First-principles data

Sn$_{7}$S$_{2}$Se$_{2}$Te$_{3}$ [C2/m, no. 12] / DFT-LDA / cell volume per atom 27 A^3/atom
BaSe$_{3}$ (barium triselenide) [P-42$_{1}$m, no. 113] / GGA-PBEsol / cell volume per atom 27 A^3/atom; vs lab value: volume 28.15 Å³/atom (diffraction)
HfTeHBr [Cm, no. 8] / MACE-MPA-0+D3(BJ) (machine-learned potential) / cell volume per atom 20 A^3/atom
AuGaTe$_{2}$ [P1, no. 1], (001) plane strained biaxially by -0.5% / PET-OMat-S+D3(BJ) (machine-learned potential) / cell volume per atom 28 A^3/atom
Ga$_{3}$Al$_{2}$N$_{4}$P [Cm, no. 8], (010) plane strained biaxially by +2% / PET-OMat-S (machine-learned potential) / cell volume per atom 13 A^3/atom
CdCuO2 [I-42d] / GGA-PBEsol / cell volume per atom 13 A^3/atom
B19 VPt, -0.8% strain applied along the [010] axis / MACE-MPA-0 (machine-learned potential) / cell volume per atom 14 A^3/atom; vs lab value: unstrained VPt (P4/mmm): volume 14.08 Å³/atom (diffraction)
ordered BaHf$_{0.75}$Ti$_{0.25}$O$_{3}$ [Amm2, no. 38] / AM05 / cell volume per atom 14 A^3/atom
ordered In$_{0.8}$Ga$_{0.2}$As$_{0.6}$Sb$_{0.4}$ [R3m, no. 160], under 3 GPa pressure / GGA-PBEsol / cell volume per atom 28 A^3/atom
Ga$_{7}$Sb$_{5}$As$_{2}$ [R3m, no. 160] / HSE / cell volume per atom 27 A^3/atom
Y$_{3}$Sb$_{2}$S [P-3m1, no. 164] / HSE / cell volume per atom 27 A^3/atom
ordered Mg$_{0.25}$Cd$_{0.75}$S [P-43m, no. 215] / GGA-PBEsol / cell volume per atom 24 A^3/atom
Rb$_{5}$AuO$_{2}$Te [P4/mmm, no. 123] / PET-OMAD-S (machine-learned potential) / cell volume per atom 33 A^3/atom
Al$_{4}$N$_{3}$P [P-43m, no. 215], under 16 GPa pressure / r²SCAN / cell volume per atom 12 A^3/atom
Cu$_{2}$P [Fm-3m, no. 225] / SG4 / cell volume per atom 13 A^3/atom
CsRbMg2P2 [P4mm] / r²SCAN+D4+SOC / cell volume per atom 28 A^3/atom
Cu2HgSnS2Te2 [Fmm2] / PET-MAD-S 1.6 (machine-learned potential) / cell volume per atom 26 A^3/atom
Cu2HgPbTe4 [I-42m] / r²SCAN+SOC / cell volume per atom 31 A^3/atom
ordered Mg$_{0.5}$Zn$_{0.5}$S [R-3m, no. 166] / GGA-PBEsol / cell volume per atom 23 A^3/atom
MoNiGa [P-62m, no. 189] / GGA-PBEsol / cell volume per atom 13 A^3/atom
ordered CdS$_{0.25}$Se$_{0.5}$Te$_{0.25}$ [P-4m2, no. 115] / Stillinger-Weber (force field) / cell volume per atom 28 A^3/atom
TiPd$_{2}$Cd [P4/mmm, no. 123] / PET-OMAD-S (machine-learned potential) / cell volume per atom 16 A^3/atom
AlB$_{3}$P$_{2}$As$_{2}$ [P3m1, no. 156] / GFN1-xTB (tight binding) / cell volume per atom 14 A^3/atom
trigonal barium disilicide, under 4 GPa pressure / HSE / cell volume per atom 24 A^3/atom; vs lab value: BaSi2 (P-3m1) at ambient pressure: volume 25.20 Å³/atom (diffraction)
HfCuGe [P63/mmc] / DFT-LDA / cell volume per atom 15 A^3/atom
Ba2AgP [R3m] / GGA-PBEsol / cell volume per atom 37 A^3/atom
B$_{2}$NP [P-4m2, no. 115], (110) plane strained biaxially by -1.5% / r²SCAN / cell volume per atom 8 A^3/atom
CoPO$_{4}$ (cobalt(III) phosphate) [C2/m, no. 12] / vdW-DF3-opt1 / cell volume per atom 10 A^3/atom
ScAgCuIn [F-43m, no. 216], (001) plane strained biaxially by +2% / r²SCAN+SOC / cell volume per atom 18 A^3/atom
YMgLaAg [F-43m, no. 216] / r²SCAN+rVV10 / cell volume per atom 27 A^3/atom
ordered Sn$_{0.375}$Ge$_{0.25}$Si$_{0.375}$ [P3m1, no. 156], under 1.5 GPa pressure / r²SCAN / cell volume per atom 25 A^3/atom
GeSn [Pmna] / HISS / cell volume per atom 28 A^3/atom